Computed values

* FeRh4AuGa2 [P4/mmm], -1.5% biaxial strain in the (001) plane: PET-OMat-S (machine-learned potential) (remark: doubtful: it relaxed to a cell whose proportions differ from the given one's by over 8%) atomic volume 14.4 A^3/atom
* copper indium germanide Cu3In2Ge [#38]: PBEsol E_f 0.14 eV per atom
* cobalt nickel boride CoNi7B4 [#35]: LDA electronic DOS in a window of about ±0.4 eV centered on the Fermi energy 0.745 states/eV per atom, maximum local spin moment 0.011 μB
* PtCu5 intermetallic [#10]: EAM (force field) incompressibility 140 GPa
* Cd3Zn2S3Te2 [#119]: PET-OMAD-S (machine-learned potential) atomic volume 25.9 A^3/atom
* Hf4Cr2IrRh [P4/mmm]: SevenNet-l3i5 (machine-learned potential) incompressibility 162 GPa
* InGaAlSb3 [Cm]: TPSSh (remark: doubtful: the k-mesh, or the interpolation on it, may be too coarse) calculated smallest valence-to-conduction band gap at the same k-point 0.933 eV
* simple cubic As: PBEsol density ρ 6.385 g/cm3, mean distance to the closest neighbouring atom 2.691 Å, lattice parameter a 2.691 Å, mean distance between the arsenic site and the 6 closest atoms 2.691 Å; vs expt.: As (metallic, trigonal, R-3m): density 5.727 g/cm³
* FeMn2Ni [P2/m]: SevenNet-l3i5 (machine-learned potential) atomic volume 10.7 A^3/atom
* rock salt HgO [#225], at 4 GPa: HSE12s calculated energy gap 0.00 eV; vs expt.: HgO (Pnma) at ambient pressure: band gap 1.9 eV (powder)
* BaAg2GeS3Se [#4], -2% biaxial strain in the (100) plane: PBEsol atomic volume 23.5 A^3/atom
* PdAgZnTl [F-43m]: mBEEF electronic DOS in a window of about ±0.2 eV centered on the Fermi energy 0.342 states/eV per atom, Fermi velocity averaged over the Fermi surface 9.926 10⁵ m/s
* Ba2FeZnN [P4/mmm]: HSE06 (remark: not the ground state; doubtful) E_f 0.13 eV per atom
* Sr2NF [#227]: SevenNet-l3i5+D3(BJ) (machine-learned potential) longitudinal wave velocity of the polycrystalline aggregate 4.745 km/s, transverse sound velocity v_t of the polycrystalline aggregate 2.755 km/s, elastic-constant Debye temperature T_D 343.0 K
* strontium magnesium silver antimonide Sr3Mg2Ag2Sb4 [#164]: PET-MAD-S 1.6 (machine-learned potential) incompressibility 41 GPa
* Ni3Pd2CuSn2 [Pm], on the lattice of Ni3Au2CuSn2: HSEsol electronic DOS in a window of about ±0.2 eV centered on the Fermi energy 0.424 states/eV per atom